[r2SCAN, Reuss's bound, as under hydrostatic pressure] tetragonal thallium indium diselenide (space group I4/mcm, No. 140): bulk modulus B0 = 27 GPa
[BLYP] hauerite (manganese disulfide) (space group Pa-3, No. 205): unit-cell edge length a = 6.160 angstrom [lab value: a = 6.083 Å (diffraction)]
[GGA-PBEsol] trigonal TiBr2 (titanium dibromide) (space group P-3m1, No. 164) (remark: it relaxed far from the starting structure): V/N = 23 Å^3/atom
[r2SCAN+rVV10] hexagonal MnPtGa: unit-cell edge length a = 4.312 angstrom, unit-cell parameter c = 5.541 angstrom [lab value: a = 4.328, c = 5.576 Å (diffraction)]
[GGA-PBEsol] orthorhombic Ba2SmInSe5 (space group Cmc2_1, No. 36): V/N = 29 Å^3/atom [lab value: volume = 29.67 Å³/atom (153 K, diffraction)]
[BLYP] Tl2Ba2CaCu2O8 (space group I4/mmm): net magnetization = 0.0 Bohr magnetons per atom
[PBE0] MnWO4 (space group P2/c): spin magnetic moment of Mn = 4.20 Bohr magnetons [lab value: ordered moment = 4.42 μB (for Mn)]
[r2SCAN+D3] NaCl-type uranium nitride: V/N = 15 Å^3/atom [lab value: volume = 14.62 Å³/atom (diffraction)]
[r²SCAN] NaBaP3O9 (space group P212121): unit-cell edge length a = 5.763 angstrom, cell length b = 11.086 angstrom, unit-cell parameter c = 12.312 angstrom [lab value: a = 5.785, b = 11.055, c = 12.278 Å (diffraction, on the paper's own axes)]
[HSE] orthorhombic Ba2InSbSe5 (space group Cmc2_1, No. 36), geometry optimized at the r²SCAN+rVV10 level: calculated energy band gap = 1.5 eV [lab value: optical gap = 1.92 eV (at an unstated temperature)]
[MS2] SeO2 (space group P42/mbc): unit-cell edge length a = 8.428 angstrom, unit-cell parameter c = 5.082 angstrom [lab value: a = 8.35, c = 5.05 Å (tetragonal)]
[SCAN] rock-salt lanthanum antimonide: V/N = 35 Å^3/atom [lab value: volume = 34.35 Å³/atom (diffraction)]
[AM05] nichromite (nickel chromite): elastic stiffness constant C33 = 234 GPa, elastic stiffness constant C44 = 52.7 GPa, elastic stiffness constant C66 = 52.7 GPa [lab value: C44 = 83.5 GPa (spinel)]
[HSE06 with spin-orbit coupling] orthorhombic Ta2NiS5 (tantalum nickel sulfide) (space group Cmcm, No. 63), geometry optimized at the r²SCAN+rVV10 level: calculated minimum vertical gap between the valence and conduction bands = 0.44 eV [lab value: band gap = 0.27 eV (orthorhombic layered Cmcm, single crystal, infrared spectroscopy)]
[optB88-vdW] Ti2AlC MAX phase: aggregate shear modulus = 112 GPa, isotropic Young's modulus = 265 GPa, polycrystalline Poisson's ratio ν = 0.180, elastic stiffness constant C11 = 300 GPa, elastic stiffness constant C12 = 62.0 GPa, elastic stiffness constant C13 = 62.2 GPa [lab value: shear modulus = 118 GPa (polycrystal, ultrasonic speeds of sound), Young's modulus = 277 GPa (MAX phase), Poisson's ratio = 0.19 (polycrystal, ultrasonic speeds of sound)]
[PBE+D3] akermanite dicalcium magnesium disilicate: bulk modulus B0 = 92 GPa [lab value: bulk modulus = 99 GPa (powder, synchrotron X-ray diffraction below about 1.7 GPa)]
[PET-OMat (a learned potential that was trained on PBE), at its own relaxed structure and not DFT's] hexagonal Sc5Ge3 (space group P6_3/mcm, No. 193): ΔEf = -0.8 eV atom⁻¹
[SCAN] orthorhombic Ca2CuO3 (dicalcium cuprate) (space group Immm, No. 71): unit-cell edge length a = 3.240 angstrom, cell length b = 3.766 angstrom, unit-cell parameter c = 12.110 angstrom [lab value: a = 3.259, b = 3.779, c = 12.239 Å (diffraction, on the paper's own axes)]
[rev-vdW-DF2] xenotime YPO4 (space group I41/amd): ΔEf = -3.2 eV atom⁻¹
[BLYP] B1 samarium monotelluride, 4f electrons treated as valence: net magnetization = 3.0 Bohr magnetons per atom
[HSE06+D3] Tl3TaS4 (space group I-43m): calculated energy band gap = 3.2 eV [lab value: band gap = 2.7 eV (optical absorption edge)]
[rev-vdW-DF2] filled skutterudite PrRu4P12: elastic stiffness constant C33 = 302 GPa, elastic stiffness constant C44 = 103 GPa, elastic stiffness constant C66 = 103 GPa
[vdW-DF-cx] cubic YbTe (ytterbium telluride) (space group Fm-3m, No. 225) (remark: the same as without the splitting, since it is a metal in vdW-DF-cx): top Γ-point phonon frequency ν_max with the long-range dipole-dipole (LO-TO) correction = 125 cm⁻¹ [lab value: zone-centre LO phonon = 145 cm⁻¹ (IR)]
[OFR2] auricupride (Cu3Au): bulk modulus B0 = 164 GPa [lab value: bulk modulus = 152 GPa]
[r²SCAN] sodium sulphate-V: high-frequency relative permittivity = 2.19
[revTPSS] defect chalcopyrite CdIn2Te4 (space group I-4): V/N = 36 Å^3/atom [lab value: volume = 34.10 Å³/atom (diffraction)]
[GGA-PBEsol] tetragonal Co2B (dicobalt boride) (space group I4/mcm, No. 140): net magnetization = 0.6 Bohr magnetons per atom [lab value: saturation moment per atom = 0.507 μB (printed per 3d atom)]
[rVV10] B1 potassium fluoride: ΔEf = -2.9 eV atom⁻¹ [lab value: formation enthalpy = -567.3 kJ/mol (298 K)]
[vdW-DF-cx] body-centered cubic vanadium: aggregate shear modulus = 31.3 GPa, isotropic Young's modulus = 89.0 GPa, polycrystalline Poisson's ratio ν = 0.423, elastic stiffness constant C11 = 284 GPa, elastic stiffness constant C12 = 149 GPa, elastic stiffness constant C13 = 149 GPa [lab value: shear modulus = 46.7 GPa (A2), Young's modulus = 131 GPa (bcc, average), Poisson's ratio = 0.365 (isotropic mean value), C11 = 228 GPa (cubic, single crystal, 293 K), C12 = 120.17 GPa (bcc, single crystal, 300 K)]
[HSE06+D3] KLuW2O8 (space group C2/c) (remark: the highest of several in any direction): LO(Γ) frequency = 979 cm⁻¹
[vdW-DF2] orthorhombic aluminum tungstate: unit-cell edge length a = 12.852 angstrom, cell length b = 9.256 angstrom, unit-cell parameter c = 9.334 angstrom
[vdW-DF3-opt2, Reuss's bound, as under hydrostatic pressure] PdCrO2 (space group R-3m): bulk modulus B0 = 160 GPa